DFT results

crystal	symmetry	case	theory	remark	result	experimental value
GaN (gallium nitride)	-	nanosheet	DFT (PBEsol)	-	E_vac − E_CBM 3.04 eV	-
orthorhombic HfSiO4	Cmmm, No. 65	-	PBE+U	-	cell volume per atom 10.4 Å³ per atom	HfSiO4 (I41/amd): volume 10.73 Å³/atom (diffraction)
rhombohedral Al2PAs	R3m, No. 160	-	HSEsol	-	theoretical minimum direct energy gap 2.928 eV	-
hexagonal Ca4As2Se	P-6m2, No. 187	-	DFT (r2SCAN)	-	cell volume per atom 37.0 Å³ per atom	-
hexagonal WSi2	P6222	+2.25% biaxial strain in the (10-10) plane	DFT (r2SCAN)	-	theoretical minimum direct energy gap 0.712 eV	-
tetragonal Mn6PtNiN2 (manganese platinum nickel nitride)	P4/mmm, No. 123	(001) biaxial strain, ε = -1.2%	DFT (LDA)	-	cell volume per atom 9.6 Å³ per atom	-
hexagonal Ga2PBr	P-6m2, No. 187	-	rev-vdW-DF2	-	density 3.478 g/cm^3; mean nearest-neighbor separation 2.537 angstrom; cell length a 3.873 angstrom; length of lattice vector c 18.40 angstrom; average distance from the Ga site to its 3 nearest neighbors 2.537 angstrom	-
tetragonal Gd2Au2Cu4As5 (gadolinium gold copper arsenide)	I4/mmm, No. 139	-	PBE+U	-	heat of formation -0.36 eV per atom	-
hawleyite (CdS)	-	(111) biaxial strain, ε = -1.5%	SevenNet-l3i5 (machine-learned potential)	-	E_strain 3.165 meV per atom; mean in-plane stress (negative in compression) -1.299 GPa	-
monoclinic Na7Co3V2O12 (sodium cobalt vanadium oxide)	C2, No. 5	-	PBE+U	-	cell volume per atom 11.0 Å³ per atom	-
tetragonal BaCaTi2O6 (barium calcium titanium oxide)	P4mm, No. 99	+1% strain applied along the [110] axis	DFT (PBE)	-	E_strain 0.697 meV per atom; uniaxial tensile stress (negative in compression) 1.269 GPa	-
trigonal Hf2ZrS6 (hafnium zirconium sulfide)	P-3m1, No. 164	-	PBE+D3(BJ)	-	wavenumber of the lowest-lying optical phonon at the Brillouin zone centre (negative if imaginary) 22.58 cm^-1; mean clamped-ion dielectric constant 9.429; n_∞ (orientational average) 3.071	-
La2TiGaO6	P4/mmm	-	DFT (PBEsol)	-	cell volume per atom 11.8 Å³ per atom	-
TaMo2ReS8	P3m1	-	PBE+D3(BJ)	-	cell volume per atom 17.5 Å³ per atom	-
monoclinic TaPt3Se8 (tantalum platinum selenide)	P2/m, No. 10	-	DFT (LDA)	doubtful: it includes the strain energy of another functional's geometry	heat of formation -0.43 eV per atom	-
hexagonal TiMoSe2Te2	P-6m2, No. 187	-	r²SCAN+rVV10	doubtful: it includes the strain energy of another functional's geometry	heat of formation -0.64 eV per atom	-